Calculated properties

crystal  space group  case  functional  volume [Å³ per atom]  expt.
ScAlN2  I41/amd  at 8 GPa  r2SCAN  10  -
A15 V3Sn  -  -  r2SCAN  15  volume = 15.23 Å³/atom (diffraction)
AgCd2GaSe4  I-42m  -  LDA  26  -
Ba2AuN  R3m  -  PBEsol  27  -